First-principles data

Cu$_{2}$ZnSnS$_{2}$Se$_{2}$ (Fmm2, No. 42) / DFT (LDA) / cell volume per atom 20.9 Å^3/atom
scandium manganese germanide ScMnGe (Pnma, No. 62) / hybrid DFT (HSE06) (remark: doubtful: it includes the strain energy of another functional's geometry) / E$_{f}$ -0.54 eV/atom
Hg$_{8}$S$_{6}$TeSe (Pm, No. 6) / Stillinger-Weber (force field) / cell volume per atom 26.4 Å^3/atom
barium strontium cobalt oxide BaSrCo$_{2}$O$_{6}$ (P4/mmm, No. 123), started as P4/m / AM05 (remark: doubtful: it includes the strain energy of another functional's geometry) / energy difference ΔE with respect to the P4/mmm phase 0.01 meV/atom
Mn (P63/mmc), at 5 GPa / MEAM (force field) / cell volume per atom 12.1 Å^3/atom; vs observed: Mn (I-43m) at ambient pressure: volume = 12.21 Å³/atom (298 K, diffraction)
Mg2CdHg4Te7 (R3m) / M06-HF / calculated E$_{g}$^dir 5.316 eV
Mn-Co-Ga compound MnCo$_{4}$Ga$_{3}$ (Pmmm, No. 47), +0.8% biaxial strain in the (100) plane / PET-OMat-S (machine-learned potential) / strain energy 0.843 meV/atom / avg. in-plane stress (+ = tension) 1.385 GPa
AuInGeSe$_{4}$ (I$\bar{4}$, No. 82) / hybrid DFT (HSE06) / E$_{f}$ -0.38 eV/atom
tungsten iridium oxide WIrO$_{4}$ (Cmmm, No. 65), -0.5% biaxial strain in the (100) plane / DFT (r2SCAN) / cell parameter a 6.569 Å / cell parameter along the b axis 6.672 Å / unit-cell edge length c 3.028 Å / density 11.01 g/cm³ / average nearest-neighbor distance ⟨d$_{NN}$⟩ 1.967 Å / min. W–1NN distance 1.924 Å
iron tin silicide Fe$_{5}$Sn$_{2}$Si (Cmmm, No. 65) / AM05 (remark: not the ground state) / DOS near E$_{F}$ (about ±0.4 eV) 1.087 states/eV per atom / spin polarization near the Fermi level 10.84 % / maximum site-projected spin moment 2.607 Bohr magnetons
lithium ruthenium oxide Li$_{5}$RuO$_{4}$ (C2/m, No. 12) / MACE-MPA-0 (machine-learned potential) (remark: without LO-TO splitting) / highest phonon wavenumber at q = 0 (without LO–TO splitting) 601 1/cm
niobium cobalt gallium arsenide Nb$_{2}$Co$_{2}$GaAs (I$\bar{4}$2d, No. 122), on the lattice of Nb2Co2GaSb / DFT-PBEsol (remark: doubtful) / average electron effective mass 0.51 m_0
AgYIn2I6 (R3) / AM05 / calculated energy gap 1.87 eV
RbPrSe2 (R-3m), at 2 GPa / DFT-PBEsol / magnetization M 0.50 μB per atom
Sc-Pt-Cu compound Sc$_{2}$PtCu$_{2}$ (I4/mmm, No. 139), -0.8% uniaxial strain along [110] / r2SCAN+SOC / DOS near E$_{F}$ (about ±0.2 eV) 0.358 states/eV per atom
C$_{7}$H$_{4}$F$_{2}$Se (P2$_{1}$/m, No. 11) / rVV10 / m$_{h}$* (harmonic average over directions) 5.713 m_0
FeIr4 (C2/m), -3% biaxial strain in the (001) plane / PET-OMat-S (machine-learned potential) / cell volume per atom 13.3 Å^3/atom
C$_{2}$H$_{4}$N$_{2}$S$_{2}$ (P2$_{1}$/c, No. 14) / MS1 (remark: doubtful: it includes the strain energy of another functional's geometry) / E$_{f}$ 0.04 eV/atom
Cu4Al2InBS8 (C2), +1% biaxial strain in the (001) plane / PET-OMAD-S (machine-learned potential) / strain energy 1.611 meV/atom / avg. in-plane stress (+ = tension) 1.479 GPa
Na₂ScRuO₆ (P4/mmm), P4/mmm configuration, 67% heteroatomic pairs / DFT (r2SCAN) / DOS near E$_{F}$ (about ±0.4 eV) 0.344 states/eV per atom / spin polarization near the Fermi level 59.13 % / maximum site-projected spin moment 0.532 Bohr magnetons / ΔE relative to the Fm$\bar{3}$m configuration 62.54 meV/atom
YAu2SnAl (P4/nmm) / SevenNet-l3i5 (machine-learned potential) / cell volume per atom 21.7 Å^3/atom
Zn2TeSe (P-4m2) / DFT-PBEsol / E$_{f}$ -0.51 eV/atom
TiMo4Ge3 (I4/mmm), on the lattice of TiRu4Ge3 / DFT-PBEsol / C33 334.7 GPa / C44 142.6 GPa / VRH Poisson's ratio 0.386 / longitudinal wave speed c$_{L}$ in a polycrystal 6.337 km/s / isotropic aggregate V$_{S}$ 2.728 km/s / elastic Debye temperature θ$_{D}$ 385.0 K
SnSeTe (P1, No. 1), on the lattice of WSeTe / rev-vdW-DF2 / calculated energy gap 0.00 eV
tin tantalum oxide SnTaO$_{3}$ (C2, No. 5), +0.8% biaxial strain in the (100) plane / DFT-PBEsol / strain energy 0.285 meV/atom / avg. in-plane stress (+ = tension) 0.628 GPa
Na$_{2}$BrI (R$\bar{3}$m, No. 166) / HSEsol / cell volume per atom 29.0 Å^3/atom
lead platinum nitride PbPtN (P4$_{2}$/mmc, No. 131) / DFT (r2SCAN) / B$_{0}$ 101 GPa
gallium aluminum arsenide Ga$_{3}$Al$_{5}$As$_{8}$ (Cm, No. 8), +2.25% uniaxial strain along [001] / PET-MAD-S 1.6+D3(BJ) (machine-learned potential) / cell volume per atom 22.8 Å^3/atom
γ′-AlCo$_{3}$, +3% biaxial strain in the (001) plane / DFT-PBEsol / DOS near E$_{F}$ (about ±0.2 eV) 1.552 states/eV per atom / average electron speed at the Fermi level 1.598 10⁵ m/s / spin polarization near the Fermi level -78.17 % / maximum site-projected spin moment 1.474 Bohr magnetons / magnetocrystalline anisotropy energy (MAE, easy axis positive) 0.021 meV/atom / K$_{u}$ 0.314 MJ/m³
manganese iron silicide MnFe$_{2}$Si$_{3}$ (Cmmm, No. 65), on the lattice of MnFe2Ge3 / DFT-PBEsol / DOS near E$_{F}$ (about ±0.2 eV) 0.619 states/eV per atom / spin polarization near the Fermi level -53.16 % / G$_{VRH}$ 84.97 GPa / E$_{VRH}$ 207.8 GPa / maximum site-projected spin moment 1.785 Bohr magnetons / VRH Poisson's ratio 0.223
BaGa$_{2}$B$_{2}$O$_{7}$ (Cmcm, No. 63), -3% biaxial strain in the (001) plane / hybrid DFT (HSE06) / cell parameter a 11.44 Å / cell parameter along the b axis 8.440 Å / unit-cell edge length c 5.976 Å / density 4.725 g/cm³ / average nearest-neighbor distance ⟨d$_{NN}$⟩ 1.621 Å / min. Ba–1NN distance 2.639 Å; vs observed: BaGa2B2O7 (Cmcm): a = 11.743, b = 8.708, c = 5.804 Å (X-ray powder diffraction, on the paper's own axes)
cesium mercury sulfide Cs$_{2}$HgS$_{2}$ (C2/m, No. 12) / AM05 / m$_{h}$* (harmonic average over directions) 1.036 m_0